DFT results

With HSE06+D3, we obtain for PtPb (P63/mmc) a lattice constant a of 4.212 Å and a lattice constant c of 5.446 Å. Experiment gives PtPb (P63/mmc) a = 4.258, c = 5.467 Å (anti-NiAs type, 298 K). With LAK, we obtain for BeAlSiO4(OH) (P21/c) a lattice constant a of 4.638 Å, a lattice constant b of 14.367 Å, a lattice constant c of 4.791 Å and a cell angle β of 100.33 degrees. In experiments on it, c = 4.633 Å (euclase, monoclinic, single crystal, 300 K, P21/a setting, single-crystal XRD, on the paper's own axes). With HSEsol, we obtain for Ag2In2GeSe6 (Cc) a lattice constant a of 12.717 Å, a lattice constant b of 7.501 Å, a lattice constant c of 12.651 Å and a cell angle β of 109.49 degrees. When it is measured, a = 12.692, b = 7.492, c = 12.644 Å (on the paper's own axes). Calculations on rhombohedral CrF3 (chromic fluoride) (No. 167) with DFT (PBEsol) yield a lattice constant a of 4.973 Å and a lattice constant c of 13.157 Å. Experiment gives it a = 4.989, c = 13.219 Å (VF3 type). With AM05, we obtain for rhombohedral CdCl2 (cadmium dichloride) (No. 166) (remark: it relaxed far from the starting structure) a lattice constant a of 3.846 Å and a lattice constant c of 28.663 Å. Experimentally, CdCl2 (R-3m) has a = 3.854 Å (CdCl2 type). Calculations on BaPd(IO3)4 (P1) with PBE0 yield a lattice constant a of 5.957 Å, a lattice constant b of 7.438 Å, a lattice constant c of 8.142 Å, a cell angle α of 105.16 degrees, a cell angle β of 95.08 degrees and a cell angle γ of 112.54 degrees. With vdW-DF2, we obtain for BaIn2O4 (P21/c) a lattice constant a of 10.719 Å, a lattice constant b of 6.027 Å, a lattice constant c of 14.935 Å and a cell angle β of 109.93 degrees. Calculations on monoclinic P2Se5 (diphosphorus pentaselenide) (No. 14) with vdW-DF3-opt2 yield a lattice constant a of 6.905 Å, a lattice constant b of 20.007 Å, a lattice constant c of 5.592 Å and a cell angle β of 113.28 degrees. Calculations on orthorhombic MoI2 (molybdenum(II) iodide) (No. 64) with r2SCAN meta-GGA yield a lattice constant a of 16.651 Å, a lattice constant b of 12.806 Å and a lattice constant c of 12.823 Å. As measured, it has a = 15.803, b = 12.562, c = 12.562 Å (diffraction, on the paper's own axes). With DFT (PBEsol), we obtain for γ-tungsten oxide (W18O49) a lattice constant a of 14.049 Å, a lattice constant b of 3.787 Å, a lattice constant c of 17.709 Å and a cell angle β of 110.61 degrees. In the lab, it shows a = 18.318, b = 3.783, c = 14.028 Å (diffraction structure refinement, on the paper's own axes). With BEEF-vdW, we obtain for antifluorite dilithium selenide a lattice constant a of 6.020 Å. Experimentally, it has a = 6.005 Å (antifluorite). Calculations on Heusler Co2TiSn (Fm-3m) with HSE06 hybrid DFT yield a lattice constant a of 6.091 Å. In the lab, it shows a = 6.077 Å (Heusler). With revTPSS, we obtain for defect chalcopyrite zinc selenogallate (No. 82) a lattice constant a of 5.559 Å and a lattice constant c of 10.930 Å. Measurements on it find a = 5.496, c = 10.99 Å (defect chalcopyrite, 298 K, structure uncertain). With MS2, we obtain for hercynite (ferrous aluminate) a lattice constant a of 8.133 Å. Experimentally, FeAl2O4 (Fd-3m) has a = 8.15 Å (hercynite, spinel, 298 K, X-ray diffraction). With optB86b-vdW, we obtain for wurtz-kesterite Li2Se4SnZn a lattice constant a of 6.744 Å, a lattice constant b of 7.072 Å, a lattice constant c of 10.721 Å and a cell angle β of 128.94 degrees. Experiment gives it a = 6.685, b = 7.03 Å (single crystal, 296 K, single-crystal X-ray diffraction, on the paper's own axes). Calculations on AlB2-type hafnium diboride (No. 191) with HSEsol yield a lattice constant a of 3.122 Å and a lattice constant c of 3.452 Å. When it is measured, a = 3.142, c = 3.476 Å (hexagonal).